CABB double perovskite / HSE06 hybrid DFT / calculated Eg^dir 3.259 eV [experimental value: Cs2AgBiBr6 (Fm-3m): smallest direct gap = 2.5 eV (film, optical absorption)]
ordered MgS0.5Te0.5 (R3m) / HISS+SOC / calculated Eg^dir 2.373 eV
SnCdNaRbS4 (I-4) / DFT (PBEsol) / calculated Eg^dir 1.873 eV
ordered Ge1.5Si1.5C (Pmm2) / HISS / calculated Eg^dir 0.728 eV
Ga2ZnSTe2Se (P1), +1.6% biaxial strain in the (100) plane / AK13 / calculated Eg^dir 1.885 eV
CsNCO (R3m) / WC / calculated Eg^dir 4.741 eV
Pb4S2SeTe (P4mm), +3% uniaxial strain along [100] / MS-PBEl / calculated Eg^dir 0.704 eV
NiScAs (F-43m), -1.5% biaxial strain in the (001) plane / rSCAN / calculated Eg^dir 1.366 eV
AlZn2AuTe4 (I-42m), on the lattice of AgZn2AlTe4 / optPBE-vdW / calculated Eg^dir 0.460 eV
InBi2SbTe6 (Cm) / HSE06+D3(BJ) / calculated Eg^dir 0.933 eV / directional harmonic mean hole mass ⟨1/mh*⟩⁻¹ 0.362 m_e
VNO (I41md), on the lattice of NbNO / MS0 / calculated Eg^dir 0.788 eV
Li2CsN (P1) / PBEsol+SOC / calculated Eg^dir 0.808 eV